First-principles data

With HSE06+D3, we obtain for Ag2Se3Ti (Cmm2) a volume of 20.3 A^3/atom.
Calculations on Mn2MoO6W (P1) with r2SCAN+U yield a theoretical lowest direct bandgap of 1.77 eV.
With HSE06, we obtain for CaN2Zn2 (P-3m1) a theoretical lowest direct bandgap of 1.87 eV, a theoretical density of 5.36 g/cc and a formation energy with respect to competing phases of -52 meV atom⁻¹. When CaN2Zn2 (P-3m1) is measured, the band gap is 1.8 eV (trigonal P-3m1, powder, 300 K, diffuse reflectance).
With r2SCAN+rVV10, we obtain for Li3YBr6 (lithium yttrium bromide) (C2) a magnetization M of 0.00 μB/atom.
With rev-vdW-DF2, we obtain for Sc3SbI6 (P-6) a magnetization M of 0.00 μB/atom.
Calculations on Zr2SnO2Se4 (P-3m1) with r2SCAN+rVV10 yield a theoretical density of 5.72 g/cc, a formation energy with respect to competing phases of 49 meV atom⁻¹ and a cohesive energy of 5.44 eV atom⁻¹.
With r²SCAN, we obtain for Li3SbO4 (C2/c) a theoretical density of 4.50 g/cc, a formation energy with respect to competing phases of 19 meV atom⁻¹ and a cohesive energy of 4.33 eV atom⁻¹.
With r2SCAN+U+rVV10, we obtain for BrClMn (Pmn21) a largest altermagnetic splitting between spin-up and spin-down bands of 0.26 eV, a mean altermagnetic band splitting of 0.059 eV and an energy by which the lowest altermagnetic ordering is favored over its best non-AM competitor of 12.3 meV per magnetic atom.
With r2SCAN+rVV10, we obtain for VOF (Pna21) a maximum on-site magnetic moment of 1.52 μB, a saturation magnetic polarisation J_s of 0.73 T and an energy by which FM order is favored over the best competing order of 29 meV per magnetic atom.
With r2SCAN+U, we obtain for Cr2O16P4Pb3 (P21/c) a maximum on-site magnetic moment of 2.43 μB, a saturation magnetic polarisation J_s of 0.00 T and an energy by which FM order is favored over the best competing order of -2 meV per magnetic atom.
With PBE, we obtain for BaC2 (barium carbide) (Pa-3) a magnetization M of 0.00 μB/atom.
Calculations on BeN2Zr (Pnma) with r²SCAN yield a theoretical density of 5.08 g/cc and a cohesive energy of 6.29 eV atom⁻¹.
Calculations on Ag2Sn2Te3 (P-3m1) with r2SCAN+rVV10 yield a ΔE_f of -0.15 eV atom⁻¹.
Calculations on CrNaO4Rb (Cc) with r²SCAN yield a theoretical lowest direct bandgap of 3.48 eV.
Calculations on Cu4S4Ti (P-43m) with r2SCAN+rVV10 yield a magnetization M of 0.00 μB/atom.
With r2SCAN+U+rVV10, we obtain for MnF3 (manganese(III) fluoride) (P2/c) a theoretical lowest direct bandgap of 1.60 eV.